Calculated properties

Within HSE06, a Pb_Ru center in RuTlF6 [R-3, #148] (substituted fraction x = 1/4) is found to have a calculated largest spacing between adjacent energy levels near the Fermi level of 1.304 eV, a calculated energy gap between occupied and unoccupied states of 0.000 eV, a total magnetic moment per cell of 8 Bohr magnetons and a largest local spin magnetic moment μ_spin of 2.253 Bohr magnetons.

Within r2SCAN, Cs substituting for Ra in RaAs3 [C2/m] (1 in 8) is found to have a unit cell dimension a of 10.53 Å, a cell length b of 7.852 Å, a unit-cell edge length c of 6.325 Å, an average of the 10 shortest interatomic distances from the doping site of 3.687 Å and a change in cell volume per atom of 0.856 %.

Within r2SCAN, a (010) thin film of Al2Si2O7 (thickness t ≈ 12 Å (ordered-cell indices), In substitution at the outermost Al sites) is found to have an electron affinity χ of 3.06 eV.

Within HSE06, LaNiCuGa [R3m, #160] is found to have a DOS near E_F (about ±0.4 eV) of 0.542 states/eV per atom.

the CoPt(100) surface [P4/nmm, #129] (10.7 Å slab) was studied in HSE06, where its calculated VBM–CBM gap equals 0.00 eV. Experiment gives bulk CoPt (phase not stated) a band gap of 0 eV (metallic, no gap).

Within SOGGA, the pseudobrookite-type Sc2TiO5(001) surface (10.0 Å slab) is found to have an E_surf of 0.95 J m-2.

Within r2SCAN, Fe substituting for V in zircon-type LuVO4 [I41/amd] (1 in 6) (remark: doubtful: two programs disagree under PBEsol) is found to have an energy of substitution of 6.02 eV.

LuTeH [P-6m2, #187] was studied in HSE06, where its calculated VBM–CBM gap equals 2.11 eV.

the IrPtGe2(010) surface [P2_1/m, #11] (7.4 Å slab) was studied in r2SCAN, where its average nearest-neighbor distance equals 2.438 Å, its film thickness t from the outermost nuclear positions equals 5.869 Å and its min. internuclear distance equals 2.386 Å.

Within r2SCAN, a neutral V_Ca center in CaLa2Zn3 [P4/mmm, #123] (cell size N_atoms = 24) is found to have a DOS near E_F (about ±0.4 eV) of 0.788 states/eV per atom.

Within PBEsol, Ba substituting for La in fergusonite LaNbO4 [C2/c] (1 in 4) is found to have a unit cell dimension a of 7.955 Å, a cell length b of 11.54 Å, a unit-cell edge length c of 5.665 Å and an average of the 8 shortest interatomic distances from the doping site of 2.657 Å.

Within r2SCAN+rVV10, the (10-11) surface of NaMnCl3 [R-3] (5.4 Å film) (remark: doubtful: it includes the strain energy of another functional's geometry) is found to have an E_surf of 0.35 J m-2.

Fe4Pt4Pd2Mn5Ni [P2/m, #10] was studied in PBEsol (remark: not the ground state), where its DOS near E_F (about ±0.4 eV) equals 1.193 states/eV per atom, its spin polarization P close to the Fermi level equals -10.25 %, its frequency of the highest optical mode at Γ in the computed cell equals 277.5 cm^-1, its largest local spin magnetic moment μ_spin equals 3.486 Bohr magnetons and its mixing energy relative to Fe2Pt2PdNi3 and Fe2Pt2PdMn3 in the C2/m structure equals -31.86 meV per atom.

A neutral N_As center (site 1 of 2) in Al4NAs3 [C2, #5] (cell size N_atoms = 48) was studied in PBEsol, where its average outward relaxation of the first-neighbor shell around the defect equals -0.421 Å and its max. displacement of host atoms equals 0.444 Å.

Within TM, the ordered Si0.5Sn0.5(001) surface [Fmmm, #69] (d_slab = 21.9 Å, hydrogen termination) is found to have a DOS near E_F (about ±0.2 eV) of 0.055 states/eV per atom.

the V4AuAlC2(11-20) surface [P-6m2, #187] (5.8 Å slab) was studied in PBEsol, where its DOS near E_F (about ±0.2 eV) equals 0.823 states/eV per atom.

Within PBEsol, Sr2Au4Ga3Al [P-4m2] is found to have a DOS near E_F (about ±0.4 eV) of 0.439 states/eV per atom.

Within r2SCAN, Ti2CoIn [C2/m, #12] is found to have a unit cell dimension a of 12.54 Å, a cell length b of 3.093 Å, a unit-cell edge length c of 6.934 Å, a crystallographic density D_x of 6.702 g/cm3, an average nearest-neighbor distance of 2.450 Å and a lattice parameter β (conventional cell) of 96.85 degrees.

Within PBEsol, a neutral V_O center in Zr6NO [R-3, #148] (cell size N_atoms = 32) is found to have a DOS near E_F (about ±0.4 eV) of 0.747 states/eV per atom.

Within MACE-MPA-0 (machine-learned potential), MgPtGa3 [I4mm, #107] is found to have a min. optical phonon freq. at Γ (imag. as negative) of 70.10 cm^-1.

Within PBEsol, the ordered Cs1.5Rb1.5Bi(11-20) surface [P3m1, #156] (16.1 Å slab) (remark: doubtful) is found to have a work function of 2.21 eV.

Sc2CrF8 [C2/m, #12] was studied in HSE06, where its calculated VBM–CBM gap equals 3.81 eV.

Within HISS, a (100) thin film of Ni5Ge (about 11 Å thick, with cobalt in place of the outermost nickel) is found to have a calculated VBM–CBM gap of 0.00 eV.

Within GAM, a two-dimensional structure of PtTe2 [C2/m, #12] (1 layer thick) is found to have a calculated VBM–CBM gap of 0.57 eV. Experimentally, PtTe2 (layered 1T, P-3m1) has a band gap of 0.5 eV (monolayer, scanning tunneling spectroscopy).

the NaScS2(11-20) surface [R-3m, #166] (3.7 Å slab) was studied in HSE06, where its VBM depth below vacuum equals 6.51 eV.

Within HSE06, Fr3Cu2AgSb2 [C2/m] is found to have a formation energy per atom of -0.30 eV/atom.

A neutral V_Ti center in TiZrCN [R3m, #160] (28-atom cell, chemical potentials of the pure elements) was studied in r2SCAN, where its E_f equals 5.77 eV.

ScTiCo2 [P4/mmm] was studied in r2SCAN (remark: doubtful), where its unit cell dimension a equals 3.050 Å, its unit-cell edge length c equals 6.186 Å, its crystallographic density D_x equals 6.080 g/cm3, its average nearest-neighbor distance equals 2.615 Å and its min. internuclear distance equals 2.575 Å.

Within r2SCAN, a (101) thin film of LaSc5Zn4 (thickness t ≈ 10 Å (ordered-cell indices), Mg substitution at the outermost Sc sites) is found to have a DOS near E_F (about ±0.2 eV) of 0.927 states/eV per atom.

the KNaPH(11-20) surface [P3m1, #156] (14.9 Å slab) was studied in LDA (remark: doubtful: it includes the strain energy of another functional's geometry), where its E_surf equals 0.31 J m-2.

the IrRh2Pt(10-10) surface [R-3m, #166] (7.8 Å slab) was studied in r2SCAN, where its average nearest-neighbor distance equals 2.630 Å, its film thickness t from the outermost nuclear positions equals 6.927 Å and its min. internuclear distance equals 2.584 Å.

A neutral Ag_Pt center in PtPd2Ag3 [P-3m1, #164] (cell size N_atoms = 36) was studied in HSE06, where its DOS near E_F (about ±0.4 eV) equals 0.384 states/eV per atom.